When the (110) surface of Hf5CoZn4 (space group P4/mmm) (9.1 Å film) is calculated with v2-sregTM, the N(E) within ~0.2 eV of E$_F$ is 0.872 states/eV per atom.
When Au2 Sb5 Se6 Si1 (space group P1) (closely spaced impurity pair) is calculated with PBEsol, the N(E) within ~0.4 eV of E$_F$ is 0.355 states/eV per atom.
When the (11$\bar{2}$0) face of Br6 Hg2 Na1 Rb1 (space group R$\bar{3}$) (film 10.7 angstroms in thickness) is calculated with PBEsol, the mean distance to the closest neighbouring atom is 2.699 Å, the separation of the film's two opposite outermost atomic planes is 10.24 Å and the min. internuclear distance is 2.501 Å.
When a (0001) film of Mg2 Pd4 Sc3 (thickness t ≈ 9 Å (ordered-cell indices), Zr substitution at the outermost Sc sites) is calculated with HSE06, the calculated bandgap is 0.00 eV.
We ran LDA on the (100) surface of HfNiGe2 (space group Pmn21) (7.8 Å film) and found that its work function Φ is 4.47 eV.
We ran HISS on the (010) face of Mo2 Ta1 W1 (space group Imm2) (film 6.7 angstroms in thickness) and found that its N(E) within ~0.2 eV of E$_F$ is 0.758 states/eV per atom.
We ran optB88-vdW on a neutral Fe antisite on the Pt site (next to 6 Fe, 2 Ni and 4 Pt) in Fe5 Ni1 Pt6 (space group Cmmm) (supercell of 36 atoms) and found that its N(E) within ~0.4 eV of E$_F$ is 0.869 states/eV per atom, its near-E$_F$ spin polarization is -49.99 %, its total spin moment m$_s$ of the cell is 56.56 Bohr magnetons and its maximum site-projected spin moment is 3.052 Bohr magnetons.
When a neutral Ba vacancy in ordered Ba$_{0.25}$Ca$_{0.75}$Se (space group P4/mmm) (32-atom simulation cell, with respect to the elemental phases) is calculated with HSE06, the defect formation energy is 7.54 eV.
We ran r2SCAN on Al-site Si (site 2 of 3) in Al3 As4 In4 P3 (space group Cm) (1 out of 9) and found that its unit-cell parameter a is 7.155 Å, its cell parameter along the b axis is 4.135 Å, its c is 23.65 Å, its ⟨d$_{NN}$⟩ (dopant site, 4-fold coordination) is 2.391 Å and its volumetric strain based on volume per atom is 0.049 %.
When B-site Ga in B1 C1 Na1 (space group P$\bar{6}$m2) (1 out of 12) is calculated with r2SCAN (remark: doubtful), the substitutional energy is 2.66 eV.
We ran PBEsol on the (100) face of Ag2 Ca1 Zn2 (space group I4/mmm) (film 6.3 angstroms in thickness) and found that its surface energy σ is 0.93 J/m2.
We ran rigid-ion Morse (force field) on LiNbO3-type magnesium titanate and found that its atomic volume is 10.3 Å³ per atom. As measured, MgTiO3 (R-3) has a volume of 10.25 Å³/atom (diffraction).
We ran GAM on a neutral H interstitial in Cs1 F6 La1 Pb1 (space group P3) (27-atom simulation cell, with respect to the elemental phases) (remark: doubtful: it includes the strain energy of another functional's geometry) and found that its defect formation energy is 2.48 eV.
We ran PET-OMat-S (machine-learned potential) on a neutral Cu vacancy (next to 10 Cu) in Ca1 Cu11 Si1 (space group P$\bar{1}$) (26-atom simulation cell, with respect to the elemental phases) and found that its defect formation energy is 1.09 eV.
We ran LDA on the (110) surface of BaScAuTe3 (space group Cmcm) (8.3 Å film) and found that its ionization potential (IP) is 4.56 eV.
When N-site O (next to 2 Ta, 3 Ti and 1 Zr) in N4 Ta1 Ti2 Zr1 (space group P2/m) (1 out of 16) is calculated with HSE06, the N(E) within ~0.4 eV of E$_F$ is 0.300 states/eV per atom.
When the (10-10) surface of Po (space group R-3m) (9.6 Å film) is calculated with HSE06 (remark: doubtful), the work function Φ is 4.64 eV.
When the (10$\bar{1}$0) face of Al1 Mg3 Pt2 Y3 (space group P$\bar{6}$2m) (film 12.9 angstroms in thickness) is calculated with HISS+SOC, the calculated bandgap is 0.00 eV.
We ran r²SCAN+D3(BJ)-ATM on Mg-site W in karrooite (magnesium dititanate) (1 out of 6) and found that its total spin moment m$_s$ of the cell is 4 Bohr magnetons.
When Fe5Pt3 (space group Cmmm) is calculated with r²SCAN+rVV10, the N(E) within ~0.4 eV of E$_F$ is 0.654 states/eV per atom, the near-E$_F$ spin polarization is -59.38 % and the maximum site-projected spin moment is 3.192 Bohr magnetons.
When Fe8 Mn1 (space group I4/mmm) is calculated with SOGGA, the total magnetic moment per atom is 1.97 Bohr magnetons per atom.
We ran r²SCAN+rVV10 on Zr-site Ti in Ba2 O6 Sc1 Zr1 (space group Fm$\bar{3}$m) (1 out of 4) and found that its substitutional energy is 0.55 eV.
We ran PBEsol on the (010) face of Cu1 K2 Nb1 Se4 (space group Fddd) (film 16.7 angstroms in thickness) and found that its calculated E$_g$ (direct) is 1.317 eV.
When a neutral Sc vacancy in yttrium scandate (space group R$\bar{3}$) (supercell of 40 atoms) is calculated with HSE06, the calculated max. energy gap near E$_F$ is 3.877 eV, the calculated gap between the highest occupied and lowest unoccupied levels is 1.946 eV, the total spin moment m$_s$ of the cell is 3 Bohr magnetons and the maximum site-projected spin moment is 0.653 Bohr magnetons. When YScO3 (phase not stated) is measured, the band gap is 5.8 eV (film, co-sputtered on Ge).
When H3 Nb1 Se6 Ta2 (space group Cm) is calculated with LDA, the calculated bandgap is 1.24 eV.
When B4 Co1 Fe11 (space group Pm) is calculated with r2SCAN, the total magnetic moment per atom is 1.73 Bohr magnetons per atom.
We ran LDA on the (101) face of Ag5 Mg1 Sc4 (space group P4/mmm) (film 9.8 angstroms in thickness) and found that its N(E) within ~0.2 eV of E$_F$ is 1.079 states/eV per atom.
When a neutral Ta vacancy (site 2 of 2) in ZrTa3C4 (space group Pmmm) (32-atom cell, from the pure elements) is calculated with r2SCAN (remark: doubtful), the defect formation energy is 4.85 eV.
When CsSbF4 (space group C2) is calculated with PBEsol, the Hill-averaged shear modulus G$_H$ is 4.95 GPa, the VRH-averaged elastic modulus E is 13.40 GPa, the VRH Poisson's ratio is 0.354, the longitudinal wave speed c$_L$ in a polycrystal is 2.281 km/s and the v$_t$ (polycrystal) is 1.085 km/s.
We ran HSE06 on a neutral La antisite on the Al site in Al2 La1 Sc1 (space group Fm$\bar{3}$m) (supercell of 64 atoms) and found that its N(E) within ~0.4 eV of E$_F$ is 0.380 states/eV per atom.
We ran PBEsol on the (110) face of As2 Ba1 Ca1 Zn1 (space group Cmc2$_1$) (film 12.5 angstroms in thickness) and found that its surface energy σ is 0.90 J/m2.
We ran SevenNet-l3i5+D3(BJ) (machine-learned potential) on Mg1 Na2 Se4 Si1 (space group Fmm2) and found that its atomic volume is 26.9 Å³ per atom.